Computed values

HSE06 gives orthorhombic Ir3Fe (Cmcm, No. 63) (+2% biaxial strain in the (001) plane) a mean density of states in a window of roughly ±0.4 eV centred on E_F of 0.519 states/eV per atom and a largest local magnetic moment (spin contribution) of 3.601 μ_B. LDA gives orthorhombic VO2 (Pbcn, No. 60) a mean density of states in a window of roughly ±0.4 eV centred on E_F of 0.548 states/eV per atom, a spin polarization P close to the Fermi level of 71.70 % and a largest local magnetic moment (spin contribution) of 0.799 μ_B. GGA-PBEsol predicts that tetragonal WNbCN (P4/mmm, No. 123) (on the lattice of CrNbCN) has a mean density of states in a window of roughly ±0.4 eV centred on E_F of 0.472 states/eV per atom. r²SCAN predicts that orthorhombic CoAl2 (Fddd, No. 70) (on the lattice of CoCd2) has a mean density of states in a window of roughly ±0.4 eV centred on E_F of 0.660 states/eV per atom, a spin polarization P close to the Fermi level of -44.23 % and a largest local magnetic moment (spin contribution) of 1.413 μ_B. MS1 predicts that Ti3TaAl2N2 (P-3m1) has a mean density of states in a window of roughly ±0.4 eV centred on E_F of 0.362 states/eV per atom. GGA-PBEsol predicts that monoclinic La8Sb3As2S3 (C2/m, No. 12) (+1% uniaxial strain along [001], other dimensions held) has a mean density of states in a window of roughly ±0.4 eV centred on E_F of 0.386 states/eV per atom, an energy difference ΔE with respect to the unstrained lattice of 1.042 meV/atom and a uniaxial stress (tension positive) of 1.149 GPa. GGA-PBEsol predicts that Fe6Cu3PdNi2 (P4/mmm) (-0.75% biaxial strain in the (001) plane) has a mean density of states in a window of roughly ±0.4 eV centred on E_F of 0.820 states/eV per atom, a spin polarization P close to the Fermi level of -46.65 %, a largest local magnetic moment (spin contribution) of 2.699 μ_B, an energy difference ΔE with respect to the unstrained lattice of 1.126 meV/atom and an average in-plane stress (tensile positive) of -1.908 GPa. GFN1-xTB (tight binding) gives TaW3SSe7 (P3m1) (-1% uniaxial strain along [11-20]) a mean density of states in a window of roughly ±0.4 eV centred on E_F of 0.328 states/eV per atom, an energy difference ΔE with respect to the unstrained lattice of 0.754 meV/atom and a uniaxial stress (tension positive) of -1.413 GPa. GGA-PBEsol predicts that orthorhombic ordered Co2Si0.5Ge0.5 (Pmc2_1, No. 26) (on the lattice of Ru4SiGe) has a mean density of states in a window of roughly ±0.4 eV centred on E_F of 1.247 states/eV per atom, a spin polarization P close to the Fermi level of -49.60 %, a Voigt–Reuss–Hill shear modulus of 37.37 GPa, a modulus of elasticity (Hill average) of 93.23 GPa, a largest local magnetic moment (spin contribution) of 1.099 μ_B and a Poisson's ratio (Hill) of 0.247. GGA-PBEsol predicts that SrMn2N3 (Cmcm) has a mean density of states in a window of roughly ±0.4 eV centred on E_F of 0.577 states/eV per atom. HSE12 predicts that La5ZnPb3 (P63/mcm) (+1.6% biaxial strain in the (0001) plane) has a mean density of states in a window of roughly ±0.4 eV centred on E_F of 0.740 states/eV per atom. r²SCAN predicts that orthorhombic MgIn2SiSn2 (Ibam, No. 72) (on the lattice of MgIn2GaSn2) has a mean density of states in a window of roughly ±0.4 eV centred on E_F of 0.347 states/eV per atom. HSE06 gives cubic AgSnBi (P-43m, No. 215) a mean density of states in a window of roughly ±0.4 eV centred on E_F of 0.452 states/eV per atom. In the lab, PtFe (P4/mmm) shows an ordered moment of 2.8 μB (for Fe, by neutron diffraction, on a bulk sample). OFR2 gives L10 PtFe (P4/mmm) (remark: not the ground state) a mean density of states in a window of roughly ±0.4 eV centred on E_F of 1.068 states/eV per atom and a largest local magnetic moment (spin contribution) of 3.046 μ_B. HSE06 gives TaV3Au8 (Immm) a mean density of states in a window of roughly ±0.4 eV centred on E_F of 0.344 states/eV per atom, a spin polarization P close to the Fermi level of -21.47 % and a largest local magnetic moment (spin contribution) of 2.589 μ_B. r²SCAN+SOC predicts that tetragonal Cu9In2Ge (P4/mmm, No. 123) (+2% biaxial strain in the (110) plane) has a mean density of states in a window of roughly ±0.4 eV centred on E_F of 0.298 states/eV per atom, an energy difference ΔE with respect to the unstrained lattice of 7.312 meV/atom and an average in-plane stress (tensile positive) of 4.170 GPa. GGA-PBEsol predicts that tetragonal Y6In3O2 (I4/mmm, No. 139) (+2.4% biaxial strain in the (001) plane) has a mean density of states in a window of roughly ±0.4 eV centred on E_F of 0.502 states/eV per atom, an energy difference ΔE with respect to the unstrained lattice of 10.18 meV/atom and an average in-plane stress (tensile positive) of 2.855 GPa. BEEF-vdW gives tetragonal FeN (I4/mmm, No. 139) a mean density of states in a window of roughly ±0.4 eV centred on E_F of 1.133 states/eV per atom, a Voigt–Reuss–Hill shear modulus of 81.01 GPa, a modulus of elasticity (Hill average) of 212.1 GPa, a largest local magnetic moment (spin contribution) of 2.404 μ_B, a Poisson's ratio (Hill) of 0.309 and an aggregate compressional wave velocity V_P of 6.616 km/s. HSE06 gives R-phase NiTi (P-3, No. 147) (+2% biaxial strain in the (0001) plane, other dimensions held) a mean density of states in a window of roughly ±0.4 eV centred on E_F of 0.660 states/eV per atom. LDA gives tetragonal Au2Sn3Pb (P4_2/mcm, No. 132) (remark: doubtful: the k-mesh, or the interpolation on it, may be too coarse) a mean density of states in a window of roughly ±0.4 eV centred on E_F of 0.579 states/eV per atom. r²SCAN gives monoclinic V3Fe2 (C2/m, No. 12) a mean density of states in a window of roughly ±0.4 eV centred on E_F of 1.075 states/eV per atom. r²SCAN gives USbBi (P4/nmm) (+3.6% biaxial strain in the (001) plane, other dimensions held) a mean density of states in a window of roughly ±0.4 eV centred on E_F of 1.347 states/eV per atom, a largest local magnetic moment (spin contribution) of 2.567 μ_B, an energy difference ΔE with respect to the unstrained lattice of 31.44 meV/atom and an average in-plane stress (tensile positive) of 4.167 GPa. r²SCAN gives triclinic TiNiAl4 (P-1, No. 2) a mean density of states in a window of roughly ±0.4 eV centred on E_F of 0.481 states/eV per atom and an energy per atom referenced to the F222 atomic arrangement of -105.2 meV/atom. WC gives cubic MoO2 (Pa-3, No. 205) a mean density of states in a window of roughly ±0.4 eV centred on E_F of 0.471 states/eV per atom, a spin polarization P close to the Fermi level of 27.33 % and a largest local magnetic moment (spin contribution) of 1.285 μ_B.